Calculated properties

When strontium chloride (Pnnm) is calculated with r²SCAN (remark: doubtful: two programs disagree under PBEsol), the b-axis lattice constant is 6.683 Å.

When germanium nitride (I-43d) is calculated with HSE06@PBE, the theoretical VBM–CBM gap is 3.32 eV.

We ran vdW-DF-C09 on O6 Sn1 Sr2 Ti1 (P4/mmm) and found that its mean atomic volume is 12.8 A^3/atom.

We ran GGA-PBEsol on Mg1 O2 Zn1 (R-3m) (remark: without LO-TO splitting) and found that its highest optical phonon frequency at Γ is 535 cm⁻¹.

We ran MACE-MPA-0 (machine-learned potential) on Bi2 Fe1 O6 Ru1 (R3) and found that its modulus of rigidity (Hill average) is 40.03 GPa, its aggregate Young's modulus Y (VRH) is 106.4 GPa, its elastic stiffness constant C11 is 175.3 GPa, its elastic stiffness constant C12 is 104.1 GPa, its elastic stiffness constant C13 is 70.38 GPa and its elastic stiffness constant C33 is 123.1 GPa.

We ran GGA-PBEsol on HfCoSi (F-43m) and found that its mean atomic volume is 15.6 A^3/atom.

When EuSnN2 (P3m1) (-0.8% biaxial strain in the (0001) plane) is calculated with GGA-PBEsol (remark: doubtful), the spin polarization near EF is 89.56 %.

When Be1 C1 O1 Si1 (Amm2) is calculated with MACE-MPA-0 (machine-learned potential), the mean atomic volume is 9.4 A^3/atom.

When fcc nickel is calculated with LDA, the mean atomic volume is 10.0 A^3/atom. Experimentally, it has a volume of 10.94 Å³/atom (diffraction).

When PNbS4 (I-4) is calculated with r²SCAN, the mean atomic volume is 25.8 A^3/atom.

When zinc-blende SiGe (F-43m) (+1.6% biaxial strain in the (001) plane) is calculated with GFN1-xTB (tight binding), the mean atomic volume is 23.5 A^3/atom.

When titanium monosilicide (Cmmm) is calculated with revPBE, the theoretical VBM–CBM gap is 0.00 eV. Experimentally, TiSi (Pnma) has a band gap of 0 eV (metallic, no gap).

When Co2 Fe5 Mn1 Ni1 Pt1 (Pm) is calculated with r²SCAN, the DOS near EF (about ±0.2 eV) is 0.564 states/eV per atom, the spin polarization near EF is -51.99 % and the maximum spin magnetic moment on a single atom is 3.034 μ_B.

When triiron aluminide (Fm-3m) (at 5 gigapascals) is calculated with GGA-PBEsol, the magnetic moment per atom is 1.42 Bohr magnetons per atom. Measurements on Fe3Al (Fm-3m) at ambient pressure find a saturation moment per atom of 1.3 μB.

We ran r2SCAN+D3(BJ) on Ge2 Sb1 V1 (P3m1) (at 2 gigapascals) and found that its DOS near EF (about ±0.4 eV) is 0.580 states/eV per atom.

When rock-salt GaAs (Fm-3m) is calculated with GGA-PBEsol (remark: doubtful: it includes the strain energy of another functional's geometry), the ΔE relative to the WZ phase is 253.1 meV/atom.